{"compound": "orthorhombic SrAu₂SnS₄", "space_group": "I222, no. 23", "system": "(100) slab, 12.9-Å-thick slab", "method": "r2SCAN meta-GGA", "valence band maximum below the vacuum level [eV]": 5.8}
{"compound": "cubic SrYPb₆", "space_group": "Fm3̄m, no. 225", "system": "Ga_Pb defect, 1-in-24 replacement", "method": "MS1", "substitution energy E_sub [eV]": 0.3}
{"compound": "Rb2Cu2TiTe4", "space_group": "C222", "system": "Sb substituting for Te, 1 in 16", "method": "r2SCAN meta-GGA", "total spin magnetic moment of the cell [Bohr magnetons]": 1, "max. atomic spin moment m_s [Bohr magnetons]": 0.210}
{"compound": "orthorhombic LaNi₂Al₅", "space_group": "Immm, no. 71", "system": "(010) slab, 10.5-Å-thick slab", "method": "HSE06 hybrid DFT", "density of states N(E) averaged over approximately E_F ± 0.2 eV [states/eV per atom]": 0.307}
{"compound": "tetragonal MnAgAl₂", "space_group": "P4/mmm, no. 123", "system": "V_Mn (q = 0) defect, simulation box of 32 atoms", "method": "DFT (PBEsol)", "density of states N(E) averaged over approximately E_F ± 0.4 eV [states/eV per atom]": 0.441, "near-E_F spin polarization [%]": -29.95, "total spin magnetic moment of the cell [Bohr magnetons]": 13.39, "max. atomic spin moment m_s [Bohr magnetons]": 2.437}
{"compound": "orthorhombic Ti₂TaGe₆", "space_group": "C222, no. 21", "method": "r2SCAN meta-GGA", "density of states N(E) averaged over approximately E_F ± 0.4 eV [states/eV per atom]": 0.324}
{"compound": "orthorhombic Zr₂CoNi₃Ge₃", "space_group": "Amm2, no. 38", "method": "HSE12s", "cell volume per atom [Å3/atom]": 14}
{"compound": "monoclinic Rb₂Cu₂Mn₂Te₃S", "space_group": "C2, no. 5", "method": "PET-OMat-S (machine-learned potential)", "remark": "not the ground state", "ΔE_f [eV/atom]": -0.5}
{"compound": "YVO4", "space_group": "I41/amd", "system": "As substituting for O, 1 in 24", "method": "HSE06 hybrid DFT", "remark": "doubtful: it includes the strain energy of another functional's geometry", "substitution energy E_sub [eV]": 7.4}
{"compound": "orthorhombic Ca₂Ir₃NiGe₄", "space_group": "C222, no. 21", "system": "Sn_Ge defect (site 1 of 3), 1-in-12 replacement", "method": "r2SCAN meta-GGA", "substitution energy E_sub [eV]": 0.6}
{"compound": "orthorhombic TiW₂NbO₈", "space_group": "Pmm2, no. 25", "method": "optB86b-vdW", "density of states N(E) averaged over approximately E_F ± 0.4 eV [states/eV per atom]": 0.451}
{"compound": "cubic USb (uranium antimonide)", "space_group": "Fm3̄m, no. 225", "method": "PBEsol+SOC", "net magnetization [μB/atom]": 1.1}
{"compound": "SrTl2O2", "space_group": "R-3m", "system": "sheet, 1 layer", "method": "HSE06+D3", "conduction band minimum below the vacuum level [eV]": 2.5}
{"compound": "WSSe", "space_group": "Pnma", "system": "neutral S vacancy, 24-atom cell", "method": "rVV10", "theoretical largest spacing between adjacent energy levels near the Fermi level [eV]": 0.468, "theoretical electronic gap between occupied and empty levels [eV]": 0.468, "lab value": "WSSe (P3m1): optical gap 1.9 eV (film, 1 layer, 0 K, photoluminescence)"}
{"compound": "InAlGa3P3As2", "space_group": "Cm", "method": "r2SCAN meta-GGA", "cell volume per atom [Å3/atom]": 22}
{"compound": "trigonal ordered Sn₀.₃₁₂₅Ge₀.₆₂₅Si₀.₀₆₂₅", "space_group": "P3m1, no. 156", "method": "HSE06 hybrid DFT", "theoretical largest spacing between adjacent energy levels near the Fermi level [eV]": 0.357, "theoretical electronic gap between occupied and empty levels [eV]": 0.357}
{"compound": "monoclinic Ta₂Pd₄Ag₃", "space_group": "C2/m, no. 12", "method": "vdW-DF", "remark": "doubtful: it includes the strain energy of another functional's geometry", "ΔE_f [eV/atom]": 0.0}
{"compound": "tetragonal BaCu₂P₂", "space_group": "P4/nmm, no. 129", "system": "(100) slab, 8.5-Å-thick slab", "method": "DFT (PBEsol)", "density of states N(E) averaged over approximately E_F ± 0.2 eV [states/eV per atom]": 0.434}
{"compound": "hexagonal CaYPt₄In₂", "space_group": "P6̄m2, no. 187", "system": "(112̄0) slab, 11.3-Å-thick slab", "method": "BEEF-vdW", "remark": "doubtful: it includes the strain energy of another functional's geometry", "surface energy per unit area [J/m²]": 1.0}
{"compound": "monoclinic Nb₃Mo₂CrC₆", "space_group": "C2/m, no. 12", "method": "DFT (PBEsol)", "average distance between C and its 6 nearest neighbours [Å]": 2.209}
{"compound": "K2Ni3Se4", "space_group": "Fddd", "method": "r2SCAN meta-GGA", "ΔE_f [eV/atom]": -0.7}
{"compound": "triclinic Hf₄S₄SeTe₃", "space_group": "P1, no. 1", "system": "P_Te defect (site 3 of 3), 1-in-6 replacement", "method": "optB88-vdW", "remark": "doubtful: it includes the strain energy of another functional's geometry", "substitution energy E_sub [eV]": 0.8}
{"compound": "orthorhombic Li₆TaBiO₈", "space_group": "Fmm2, no. 42", "method": "SCAN", "remark": "doubtful: it includes the strain energy of another functional's geometry", "ΔH_mix relative to Li₃BiO₄ (I4̄3m) and Li₃TaO₄ (I4̄3m) [meV/atom]": 0.169}
{"compound": "cubic Mo₆CoAg", "space_group": "Pm3̄, no. 200", "system": "In_Ag defect, 1-in-4 replacement", "method": "r2SCAN meta-GGA", "density of states N(E) averaged over approximately E_F ± 0.4 eV [states/eV per atom]": 0.810, "near-E_F spin polarization [%]": -13.31, "max. atomic spin moment m_s [Bohr magnetons]": 1.846}
{"compound": "tetragonal MgPd₁₄In", "space_group": "P4/mmm, no. 123", "system": "V_Pd (q = 0) defect (site 2 of 5), simulation box of 32 atoms", "method": "r2SCAN meta-GGA", "average outward movement of the atoms coordinating the defect site [Å]": -0.034, "maximum host-atom displacement [Å]": 0.047}
{"compound": "Sc4Pd2AgIn", "space_group": "R-3m", "system": "(10-10) surface, 5.5 Å film", "method": "HSE06 hybrid DFT", "density of states N(E) averaged over approximately E_F ± 0.2 eV [states/eV per atom]": 0.571}
{"compound": "rhombohedral Ti₃Pd₄", "space_group": "R3̄, no. 148", "system": "Ti_Pd (q = 0) defect (14-fold site), simulation box of 28 atoms", "method": "r2SCAN+SOC", "density of states N(E) averaged over approximately E_F ± 0.4 eV [states/eV per atom]": 1.049}
{"compound": "monoclinic MoRu₆", "space_group": "C2/m, no. 12", "system": "(001) slab, 11.9-Å-thick slab", "method": "HSE06 hybrid DFT", "theoretical E_g [eV]": 0.0}
{"compound": "monoclinic Rb₂TcBr₂I₄", "space_group": "C2/m, no. 12", "system": "(001) slab, 12.6-Å-thick slab", "method": "r2SCAN meta-GGA", "density of states N(E) averaged over approximately E_F ± 0.2 eV [states/eV per atom]": 1.374}
{"compound": "Ti4CuNiAl6", "space_group": "P-3m1", "method": "EAM (force field)", "remark": "doubtful: it relaxed to a cell whose proportions differ from the given one's by over 8%", "G_H [GPa]": 22.99, "Hill-averaged Young's modulus [GPa]": 63.01, "maximum phonon frequency at Γ (simulation cell) [1/cm]": 428.1, "ΔH_mix relative to Ti₂NiAl₃ (P63/mmc) and Ti₂CuAl₃ (P63/mmc) [meV/atom]": 0.048, "Poisson's ratio from the Hill-averaged bulk and shear moduli": 0.370, "polycrystalline longitudinal sound velocity [km/s]": 5.212}
{"compound": "cubic Ti₃Zn₂N", "space_group": "P4₁32, no. 213", "method": "r2SCAN meta-GGA", "ΔE_f [eV/atom]": -0.8}
{"compound": "Y4FeZn3", "space_group": "P4/mmm", "system": "Ga substituting for Zn (14-fold site), 1 in 12", "method": "HSE06 hybrid DFT", "remark": "doubtful: the cell isn't fully relaxed", "substitution energy E_sub [eV]": -0.8}